DFT results

r2SCAN+D3 run on Cu2MnAl Heusler alloy [Fm-3m, cubic] finished: spin moment at the Mn site = 3.69 Bohr magnetons; vs measured: ordered moment = 3.7 μB (for Mn, 77 K, neutron diffraction)
vdW-DF3-opt2 run on LiEuPSe4 [Ama2, orthorhombic] finished: cell parameter a = 9.712 Å, unit-cell parameter b = 9.797 Å, cell length c = 7.269 Å; vs measured: a = 10.559, b = 10.415, c = 6.492 Å (crystal structure refinement, on the paper's own axes)
B3LYP run on YbAs [Fm-3m] finished: calculated electronic band gap = 0.00 eV; vs measured: band gap = 0 eV (a metal, no gap)
r2SCAN+D4 run on rock-salt LiCl [Fm-3m] finished: C33 = 63.8 GPa, C44 = 28.0 GPa, C66 = 28.0 GPa; vs measured: C44 = 24.9 GPa (rock salt, single crystal)